First-principles data

Within PET-OMat-S (machine-learned potential), VCoSi [F-43m] is found to have a formation energy per atom of -0.5 eV atom⁻¹. Within GFN1-xTB (tight binding), B3PAs2 [Imm2] (+2.4% equibiaxial strain in (100), other strain components zero) is found to have an energy relative to the unstrained structure of 17.56 meV atom⁻¹ and an avg. in-plane stress (+ = tension) of 8.731 GPa. Within PBE+U, rutile germanium oxide [P4_2/mnm] is found to have a cell volume per atom of 10 Å³ per atom. In experiments on it, the volume is 9.26 Å³/atom (diffraction). Within PBEsol, Bi2FeNiO6 [R3] (+2.25% strain applied along the [0001] axis) is found to have a net spin moment of 0.4 μ_B/atom. Sn5SiGe6 [P31m] (biaxially strained by -1% in the (0001) plane) was studied in GFN1-xTB (tight binding), where its cell volume per atom equals 27 Å³ per atom. Within revPBE, Hf3Al3C5 [P6_3/mmc] is found to have a DOS near EF (about ±0.4 eV) of 0.083 states/eV per atom. Within PET-OMat-S (machine-learned potential), MgO [Fm-3m] is found to have a K0 of 153 GPa. Experiment gives MgO (Fm-3m) a bulk modulus of 163 GPa (periclase, adiabatic). Within PBE, Al2InGaO6 [P-6m2] is found to have an electron band mass of 0.25 m_e. NbSi2C3 [I-4m2] was studied in PET-OMat-S (machine-learned potential), where its K0 equals 191 GPa. Within PBE, vanadium digermanide (VGe2) [P6_422] (lattice parameters set to VSi2 values) is found to have a DOS near EF (about ±0.2 eV) of 0.597 states/eV per atom. Within PBE+D3(BJ), LiH2N [Fddd] is found to have a mass density of 1.291 g/cc, an average nearest-neighbor distance of 1.280 Å, a lattice constant a of 6.626 Å, a b-axis lattice constant of 6.894 Å, a length of lattice vector c of 10.35 Å and a smallest separation between any lithium atom and another atom of 2.043 Å. In experiments on LiH2N (I-4), the density is 1.18 g/cm³ (298 K). Within PBEsol, α-Si3N4 [P31c] (-3.6% biaxial strain in the (0001) plane) is found to have a lowest zone-centre optic mode frequency (negative when imaginary) of 182.8 cm⁻¹ and an average electronic part of the relative permittivity of 4.317. When unstrained Si3N4 (phase not stated) is measured, the electronic permittivity is 4. Within SevenNet-l3i5 (machine-learned potential), Ba2TiSnO6 [P4/mmm] (-3% biaxial strain in the (001) plane, other dimensions held) is found to have an energy relative to the unstrained structure of 31.52 meV atom⁻¹ and an avg. in-plane stress (+ = tension) of -13.16 GPa. Within r2SCAN, Pb6GaBi [R-3m] is found to have a DOS near EF (about ±0.2 eV) of 0.596 states/eV per atom. Within r²SCAN+rVV10, Sn2VSiGe4 [Pm] (lattice parameters set to Sn2PbSiGe4 values) is found to have a DOS near EF (about ±0.2 eV) of 0.422 states/eV per atom, a spin polarisation near the Fermi level of 41.68 % and a highest spin moment of any atom of 1.469 μB. Zn7S4Se3 [R3m] (ordered R3m structure with 14% unlike-atom pairs) was studied in Stillinger-Weber (force field), where its cell volume per atom equals 21 Å³ per atom. GeSi3 [P3m1] (+0.8% strain applied along the [0001] axis) was studied in PBE, where its lattice constant a equals 3.899 Å, its length of lattice vector c equals 6.498 Å, its mass density equals 3.046 g/cc, its average nearest-neighbor distance equals 2.394 Å, its minimum first-shell distance around Si equals 2.386 Å and its d_max from Si to its first coordination shell equals 2.455 Å. Within PET-OMat-S (machine-learned potential), TaWMo [Fmm2] (-1.5% strain applied along the [100] axis) is found to have a cell volume per atom of 17 Å³ per atom. Within PBE+D3, a sheet of BiSbTe3 (+3% equibiaxial in-plane strain) (remark: doubtful) is found to have an ionization energy of 4.5 eV. Within PBEsol, Fe6CoPdNi2 [P4mm] is found to have a DOS near EF (about ±0.2 eV) of 0.934 states/eV per atom, a spin polarisation near the Fermi level of -45.85 % and a highest spin moment of any atom of 2.758 μB. Within HSE06@PBE, Tl2NCl [Pmn21] is found to have a calculated minimum direct band gap of 1.440 eV. Co3Ni3Cd2C2 [P4mm] (biaxially strained by +0.5% in the (110) plane) was studied in PBE, where its lattice constant a equals 3.848 Å, its length of lattice vector c equals 7.732 Å, its mass density equals 8.727 g/cc, its average nearest-neighbor distance equals 2.074 Å, its minimum first-shell distance around Ni equals 1.924 Å and its d_max from Ni to its first coordination shell equals 1.957 Å. Within PBEsol, RuRh [P3m1] is found to have a calculated electronic band gap of 0.0 eV. InGaPSb [R3m] was studied in PBE, where its formation energy per atom equals -0.2 eV atom⁻¹.